Calculated properties

Within r²SCAN, CoMnSb (P4/nmm, #129) is found to have a magnetic moment per atom of 1.69 Bohr magnetons per atom. As measured, CoMnSb (Fm-3m) has a saturation moment per atom of 1.333 μB (magnetization).

C4H18B2P2 (P2_1/c, #14) was studied in r2SCAN+rVV10, where its shortest C–H distance equals 1.09 Å, its shortest H–B distance equals 1.21 Å and its shortest C–P distance equals 1.80 Å.

Br3InMg (Pnma, #62) was studied in r2SCAN+rVV10, where its energy above the convex hull equals 4 meV atom⁻¹, its cohesive energy of the solid equals 3.10 eV atom⁻¹ and its ρ equals 4.47 g/cm^3.

Na3Pb2PaSe6 (C2/m) was studied in r2SCAN+rVV10, where its formation energy from the elements equals -1.25 eV atom⁻¹.